formula; symmetry; case; theory; remark; result; experiment
AlSb; F-43m; -3% uniaxial strain along [001]; r2SCAN meta-GGA; -; mean electronic relative permittivity 10.13; unstrained AlSb (zincblende, F-43m): electronic permittivity = 9.88 (300 K)
orthorhombic nickel monosilicide (NiSi); Pmmn; +1.2% biaxial strain in the (100) plane; PET-MAD-S 1.6 (machine-learned potential); -; lowest optical phonon at the zone centre (negative if imaginary) 175.8 cm⁻¹; -
trigonal CdHgS₂; P3m1; -; GGA-PBEsol; -; volume 25.2 Å³/atom; -
hexagonal HfSiC₂; P6₃mc; -; WC; -; formation energy -0.10 eV/atom; -
cubic SrZrO3; Pm-3m; at 4.5 GPa; r2SCAN meta-GGA; -; "lattice constant a 4.112 Å; density 5.417 g/cm³; mean distance to the nearest neighbour 2.226 Å; mean distance from the Zr site to its 6 nearest neighbours 2.056 Å"; SrZrO3 (cubic perovskite, Pm-3m) at ambient pressure: a = 4.154 Å (high-temperature phase, stable above 1360 K), density = 5.48 g/cm³ (pycnometry)
orthorhombic ScGeSbTe₄; Cmme; -; MACE-MPA-0 (machine-learned potential); -; volume 30.6 Å³/atom; -
rhombohedral Pb₃Si₃WO₁₂; R3; -; CHGNet 0.3.0 (machine-learned potential); -; bulk modulus 44 GPa; -
monoclinic BaPbSn₂O₆; Cm; -; GGA-PBEsol; doubtful: it relaxed to a cell whose proportions differ from the given one's by over 8%; volume 13.9 Å³/atom; -
NiTi; R-3m; -; MACE-MPA-0 (machine-learned potential); -; volume 13.7 Å³/atom; NiTi (P21/m): volume = 13.64 Å³/atom (diffraction)
ZrMo2N3; P6322; -; PET-OMat-S (machine-learned potential); without LO-TO splitting; highest zone-center phonon 547 cm-1; -
Lu2Ru3Fe3Si4; P2/m; -; revPBE+U; -; "density of states within about 0.4 eV of the Fermi level 0.755 states/eV per atom; spin polarisation near the Fermi level -35.11 %; largest spin moment on one atom 1.478 μB"; -
InGaSSe; -; isolated sheet, +4.8% uniaxial strain in its plane, at right angles to a shortest lattice vector, other dimensions held; r2SCAN meta-GGA; doubtful; ionization potential 6.34 eV; -
weberite-type Y₃TaO₇; C222₁; +3% biaxial strain in the (001) plane, other dimensions held; GGA-PBEsol; -; "mean distance to the nearest neighbour 2.112 Å; shortest distance from Ta to its first shell of neighbours 1.932 Å; longest distance from Ta to its first shell of neighbours 2.072 Å"; -
spinel ZnIn2O4; Fd-3m; -; HSE06@PBE; -; computed smallest direct gap 2.648 eV; -
orthorhombic Ta₂Cr₃NbC₆; Pmmm; -0.75% uniaxial strain along [010]; GGA-PBEsol; -; "longest distance from Nb to its first shell of neighbours 2.171 Å; mean transverse strain 0.102 %"; -
orthorhombic SnSiO₄; Cmmm; -1% biaxial strain in the (001) plane; GGA-PBE; -; "energy relative to the unstrained cell 2.476 meV/atom; mean in-plane stress, positive in tension -3.964 GPa"; -